Calculated properties

Crystal  Symmetry  System  Theory  Remark  Result  experiment
In$_{2}$SeS  -  freestanding sheet, two layers, parallel, Se over S  HSE06  doubtful  VBM depth below vacuum 6.66 eV  -
SiSSe  -  freestanding sheet, two layers, parallel, Se over S  HSE06@PBE  doubtful  CBM depth below vacuum 5.33 eV  -
NiBr$_{2}$  -  freestanding sheet, two layers, parallel, Br over Ni  LDA  -  maximum spin magnetic moment on a single atom 1.338 Bohr magnetons  -
HfZrTi2Ge4  Pmm2  2 + 2 superlattice  PBE  -  heat of formation -0.49 eV per atom  -
Au$_{2}$AlPbO$_{4}$  P$\bar{3}$m1  1 + 1 superlattice  PBE  -  theoretical E$_{g}$ 0.00 eV  -
BiSbTe$_{3}$  -  freestanding sheet  PBEsol+D3(BJ)  -  CBM depth below vacuum 4.23 eV  -
ZrTiCr$_{2}$N$_{4}$  P4/mmm  1 + 1 superlattice  PET-OMat-S (machine-learned potential)  -  cell volume per atom 10.1 Å^3/atom  -
YScO$_{3}$  P6$_{3}$/mmc  -  LDA  -  theoretical E$_{g}$ 3.09 eV  YScO3 (amorphous): band gap 6.0 eV (film)
TaS$_{2}$  -  freestanding sheet, two layers, turned 180°, S over a hollow  PBEsol  -  density of electronic states g(E) within roughly 0.2 eV on either side of the Fermi level 0.736 states/eV per atom  -
CoNiGe$_{4}$  P4/mmm  -  rSCAN  -  density of electronic states g(E) within roughly 0.4 eV on either side of the Fermi level 0.299 states/eV per atom  -
Al$_{2}$SeS  -  freestanding sheet, two layers, parallel, Se over a hollow  SevenNet-l3i5+D3(BJ) (machine-learned potential)  -  interlayer binding energy of the bilayer 0.206 J/m^2  -
Zn6SSe5  Cm  -  r²SCAN  -  hole conductivity effective mass (directional harmonic mean) 0.299 m₀  -
Pt  Fm-3m  -  PBE  -  cell volume per atom 15.6 Å^3/atom  volume 15.08 Å³/atom (diffraction)
LaLuY$_{2}$O$_{6}$  P3m1  1 + 1 superlattice  PBE  -  heat of formation -3.50 eV per atom  -
Li4GaBSb2  R-3m  2 + 2 superlattice  PBE  -  D$_{calc}$ 4.226 g/cc; avg. NN distance r$_{NN}$ 2.707 Å; a-axis length 4.615 Å; c-axis length 44.97 Å; average distance from Ga to its 8 nearest neighbors 2.883 Å; average distance from B to its 8 nearest neighbors 2.763 Å  -
KLiTa2O6  R3  -  PBEsol  -  D$_{calc}$ 6.806 g/cc; avg. NN distance r$_{NN}$ 2.011 Å; a-axis length 5.538 Å; c-axis length 13.88 Å; average distance from Ta to its 3 nearest neighbors 1.919 Å  -